Calculated properties

crystal & symmetry & system & observed & method & remark & result \\
\hline
Ba2TlTaO6 & Fm-3m & +1.6% uniaxial strain along [001] & - & r²SCAN & without LO-TO splitting & highest Γ-point phonon frequency 801 cm⁻¹ \\
monoclinic K2 Se1 Sn1 Te1 & P21/m & - & - & r²SCAN & - & computed bandgap 1.08 eV \\
rhombohedral Cd1 Pb2 S5 Sn2 & R-3m & - & - & HSE & doubtful: it includes the strain energy of another functional's geometry & formation energy from the elements -0.48 eV/atom \\
Ti2AgPdGa2 & P-6m2 & - & - & r²SCAN & - & c-axis resistivity–mean free path product 4.483 10⁻¹⁶ Ω m² \\
trigonal Cu2 In1 O4 Sc1 & P-3m1 & - & - & r²SCAN & doubtful & c-axis phonon thermal conductivity κph at T = 300 K 26.97 W/m·K \\
orthorhombic Ga1 Li1 S1 Se1 & I212121 & (001)-plane biaxial strain: -0.75% & - & HSE & - & computed bandgap 3.68 eV \\
rhombohedral Cr1 Ru2 Si1 & R-3m & - & - & HSE & - & formation energy from the elements -0.64 eV/atom \\
monoclinic Ge2 Se3 Te1 Y6 & C2 & - & - & SevenNet-l3i5 (machine-learned potential) & - & vt (polycrystal) 2.291 km s⁻¹; Debye temperature from elastic wave velocities 257.6 K \\
trigonal Mo1 Se3 Te1 Zr1 & P3m1 & pressurized to 4 GPa & - & BEEF-vdW & - & electronic density of states near the Fermi level (within about 0.2 eV) 0.535 states/eV per atom \\
monoclinic Al6 Pt1 Ru5 & C2/m & - & - & RPA@r2SCAN & - & RuAl–PtAl mixing energy (Pm-3m endmembers as reference) -83.42 meV/atom \\
Cu3ZnGa2 & P4/mmm & - & - & HSE & doubtful: the cell is unstable against strain in DFT & bulk modulus B0 104 GPa \\
trigonal As6 C6 Mn2 Os1 & P-31m & - & - & r²SCAN & - & lowest optical phonon frequency at Γ (imaginary shown as negative) 28.35 cm⁻¹ \\
MgTa2O6 & C2/m & - & MgTa2O6 (P42/mnm): bulk modulus = 205.8 GPa (powder, high-pressure synchrotron X-ray diffraction) & GGA-PBEsol & - & bulk modulus B0 117 GPa \\
In2Ga2N3As & Pmm2 & +3.6% biaxial strain in the (010) plane, other dimensions held & - & GGA-PBEsol & - & lowest optical phonon frequency at Γ (imaginary shown as negative) 62.48 cm⁻¹ \\
hexagonal nitrogen (N) & P63/mmc & pressurized to 1.5 GPa & - & MACE-MPA-0+D3(BJ) (machine-learned potential) & - & lowest optical phonon frequency at Γ (imaginary shown as negative) -34.58 cm⁻¹ \\
hexagonal boron phosphide (BP) & P-6m2 & - & BP (F-43m): volume = 11.68 Å³/atom (diffraction) & GGA-PBEsol & - & cell volume per atom 10.2 Å³/atom \\
InGaAl2P2Sb2 & P2 & +1.2% biaxial strain in the (001) plane & - & HSE & - & maximum first-shell bond length around indium 2.751 Å; ε⊥ (normal to the (001) plane) -1.143 % \\
monoclinic Hg5 S2 Se1 Te2 & C2/m & fixed Sn5S2SeTe2 cell & - & r²SCAN & - & mean nearest-neighbour distance 2.710 Å; average Hg-site bond length (6 nearest neighbors) 3.053 Å \\
LaAlSi & P-6m2 & on the lattice of LaAlGe & - & r²SCAN & - & electronic density of states near the Fermi level (within about 0.2 eV) 0.238 states/eV per atom \\
Nb & Fddd & - & Nb (Im-3m): volume = 18.56 Å³/atom (diffraction) & EAM (force field) & - & cell volume per atom 18.3 Å³/atom \\
AuCdAs & P3m1 & - & - & HSE & doubtful: it relaxed to a cell whose proportions differ from the given one's by over 8% & formation energy from the elements 0.09 eV/atom \\
tetragonal Ir2 Ru1 W1 & I-4m2 & - & - & r²SCAN & - & theoretical density 19.34 g/cm^3; mean nearest-neighbour distance 2.723 Å; cell parameter a 3.877 Å; length of lattice vector c 7.650 Å; average Ir-site bond length (12 nearest neighbors) 2.729 Å \\
trigonal silver aluminum sulfide (AgAlS2) & P3m1 & (0001) in-plane biaxial strain of +3%, no out-of-plane cell relaxation & - & WC & - & ΔE vs. the undeformed cell 17.52 meV/atom; average in-plane stress (tensile positive) 4.907 GPa \\
trigonal Ge1 Si2 & P-3m1 & - & - & vdW-DF3-opt2 & - & cell volume per atom 21.1 Å³/atom \\
rhombohedral Cd1 In1 P1 Se1 & R3m & -4.5% axial strain along [0001] at fixed cross-section & - & HSE & - & computed bandgap 1.36 eV \\
MgHg3S2Se2 & Fmm2 & - & - & LDA & - & formation energy from the elements -0.49 eV/atom \\
rhombohedral ordered Ga0.5Al0.5Sb & R3m & (0001)-plane biaxial strain: +2.4% & - & r²SCAN & - & ε⊥ (normal to the (0001) plane) -1.078 % \\
orthorhombic Al2 In3 P4 Sb1 & Imm2 & uniaxial strain ∥ [100]: -0.8% & - & SevenNet-0 (machine-learned potential) & - & ΔE vs. the undeformed cell 0.364 meV/atom; σ_uniaxial (tensile > 0) -0.565 GPa \\
rhombohedral Ca1 S1 Sc1 Se1 & R3m & - & - & r²SCAN & - & theoretical density 3.815 g/cm^3; mean nearest-neighbour distance 2.716 Å; cell parameter a 3.890 Å; length of lattice vector c 19.54 Å; average Sc-site bond length (6 nearest neighbors) 2.707 Å \\
orthorhombic Al1 B3 P2 Sb2 & Cmm2 & - & - & HSE & - & formation energy from the elements 0.14 eV/atom \\
tetragonal Cl4 Cs2 F2 Ge1 & I4/mmm & pressurized to 2 GPa & - & HSE & - & computed bandgap 4.27 eV \\
rhombohedral As2 Ba1 O11 Sb2 & R-3m & - & - & GGA-PBEsol & - & single-crystal elastic constant C33 102.5 GPa; single-crystal elastic constant C44 37.35 GPa; VRH Poisson's ratio 0.268; polycrystalline longitudinal sound velocity 5.421 km s⁻¹; vt (polycrystal) 3.054 km s⁻¹; Debye temperature from elastic wave velocities 405.5 K \\